DFT results

With DFT (r2SCAN), we obtain for Ga3AlAs4 in Pmm2 a theoretical largest gap near EF of 1.274 eV and a theoretical HOMO-LUMO energy gap ΔEHL of 1.274 eV. When Ga0.75Al0.25As (alloy, F-43m) is measured, the band gap is 1.81 eV (film, 300 K, direct, reflectivity).
With MS2, we obtain for antimony substituting for sulfur in BaS in I4/mmm (under +1% of biaxial strain in the (001) plane, 25% Sb) a theoretical largest gap near EF of 0.891 eV and a theoretical HOMO-LUMO energy gap ΔEHL of 0.000 eV. In the lab, undoped BaS (rock salt, Fm-3m) shows a band gap of 3.78 eV (indirect).
With LAK, we obtain for ordered Mg0.5Zn0.5Se in P3m1 (under -0.8% of biaxial strain in the (0001) plane) a theoretical largest gap near EF of 2.745 eV and a theoretical HOMO-LUMO energy gap ΔEHL of 2.745 eV.
Calculations on a neutral bismuth-on-antimony antisite defect in a sheet of BiSbTe3 (20-atom cell) with HSE06@PBE (remark: doubtful) yield a theoretical largest gap near EF of 1.240 eV.
With B3LYP, we obtain for InS in C2/m (under +1% of biaxial strain in the (001) plane) a theoretical largest gap near EF of 1.553 eV and a theoretical HOMO-LUMO energy gap ΔEHL of 1.553 eV. In experiments on unstrained InS (β, orthorhombic, Pnnm), the band gap is 2.07 eV (indirect).
Calculations on a neutral Sn-on-Ge antisite (site 1 of 2) in SnGe2SiO8 in Cmm2 (24-atom cell) with DFT-PBE yield a theoretical largest gap near EF of 1.696 eV and a theoretical HOMO-LUMO energy gap ΔEHL of 1.696 eV.
Calculations on Si2GeO6 in C2 with HSE06@PBE yield a theoretical largest gap near EF of 6.476 eV and a theoretical HOMO-LUMO energy gap ΔEHL of 6.476 eV.
With HSE06+D3(BJ)-ATM, we obtain for a neutral H interstitial in ScGaAl2N4 in Pm (under +3% of biaxial strain in the (010) plane ({11-20} on the underlying hexagonal axes), 32-atom cell) a theoretical largest gap near EF of 2.788 eV, a theoretical HOMO-LUMO energy gap ΔEHL of 0.712 eV, a total spin magnetic moment of the cell of 1 μ_B and a maximum site-projected spin moment of 0.224 μ_B.
Calculations on a neutral missing carbon atom (next to 4 Si) in HfSi4C5 in I-4 (40-atom cell) with B3LYP yield a theoretical largest gap near EF of 1.343 eV and a theoretical HOMO-LUMO energy gap ΔEHL of 0.000 eV.
Calculations on vacancy-ordered double perovskite Cs2PtI6 with DFT (LDA) yield a theoretical largest gap near EF of 0.428 eV and a theoretical HOMO-LUMO energy gap ΔEHL of 0.428 eV. In the lab, it shows an optical gap of 1.3 eV (powder, UV-vis-NIR with integrating sphere).
With DFT-PBEsol, we obtain for Pb3CdSSe3 in R3m a theoretical largest gap near EF of 0.341 eV and a theoretical HOMO-LUMO energy gap ΔEHL of 0.341 eV.
With HSE06@PBE, we obtain for CsCl-type KI a theoretical largest gap near EF of 4.336 eV and a theoretical HOMO-LUMO energy gap ΔEHL of 4.336 eV. In the lab, KI (rocksalt, Fm-3m) shows a band gap of 6.0 eV.
With HSE06@PBE, we obtain for N substituting for O (next to 1 Ta) in Sr4AlTaO8 in C2/m (12.5% N) a theoretical largest gap near EF of 2.319 eV, a theoretical HOMO-LUMO energy gap ΔEHL of 2.036 eV, a total spin magnetic moment of the cell of 1 μ_B and a maximum site-projected spin moment of 0.252 μ_B.
With hybrid DFT (HSE06), we obtain for iodine substituting for tellurium in a sheet of ordered AlTe0.5Se0.5 (1 in 9) a theoretical largest gap near EF of 1.994 eV, a theoretical HOMO-LUMO energy gap ΔEHL of 0.111 eV, a total spin magnetic moment of the cell of 1 μ_B and a maximum site-projected spin moment of 0.010 μ_B.
With WC, we obtain for tin substituting for titanium in pyrochlore La2Ti2O7 (1 in 8) a theoretical largest gap near EF of 3.019 eV and a theoretical HOMO-LUMO energy gap ΔEHL of 3.019 eV. As measured, undoped La2Ti2O7 (layered perovskite, P21) has a band gap of 4.05 eV (powder, UV-Vis diffuse reflectance).
With HSE06@PBE, we obtain for nitrogen substituting for oxygen in rutile GeO2 in P4_2/mnm (1 in 16) (remark: doubtful) a theoretical largest gap near EF of 2.732 eV. When undoped GeO2 (rutile, P42/mnm) is measured, the band gap is 4.68 eV (10 K, optical absorption).
With HSE06@PBE, we obtain for a 2D sheet of BiSb3Se2Te4 a theoretical largest gap near EF of 1.037 eV and a theoretical HOMO-LUMO energy gap ΔEHL of 1.037 eV.
Calculations on GeSiO4 in P21/c with DFT-PBE yield a theoretical largest gap near EF of 3.017 eV and a theoretical HOMO-LUMO energy gap ΔEHL of 3.017 eV.
Calculations on Sb substituting for Ge (site 1 of 2) in HfZrGe2O8 in I-4m2 (1 in 6) with LAK yield a theoretical largest gap near EF of 2.657 eV and a theoretical HOMO-LUMO energy gap ΔEHL of 0.378 eV.
Calculations on a neutral missing fluorine atom in Cs2SiF6 in Fm-3m (36-atom cell) with PBE0@PBE yield a theoretical largest gap near EF of 5.987 eV, a theoretical HOMO-LUMO energy gap ΔEHL of 3.357 eV, a total spin magnetic moment of the cell of 1 μ_B and a maximum site-projected spin moment of 0.220 μ_B.
Calculations on titanium substituting for gallium in chalcopyrite AgGaTe2 (1 in 8) with DFT (r2SCAN) yield a theoretical largest gap near EF of 0.434 eV and a theoretical HOMO-LUMO energy gap ΔEHL of 0.434 eV. As measured, undoped AgGaTe2 (I-42d) has a band gap of 1.32 eV.
Calculations on TiSiC2 in P3m1 with HSE06+D3(BJ) yield a theoretical largest gap near EF of 1.868 eV and a theoretical HOMO-LUMO energy gap ΔEHL of 1.868 eV.
With HSEsol, we obtain for bromine substituting for iodine in CdI2-type MgI2 (1 in 18) a theoretical largest gap near EF of 4.505 eV and a theoretical HOMO-LUMO energy gap ΔEHL of 4.505 eV.
With HSE06@PBE, we obtain for a neutral Hf interstitial in Li2HfF6 in P-31m (27-atom cell) a theoretical largest gap near EF of 5.596 eV and a theoretical HOMO-LUMO energy gap ΔEHL of 1.487 eV.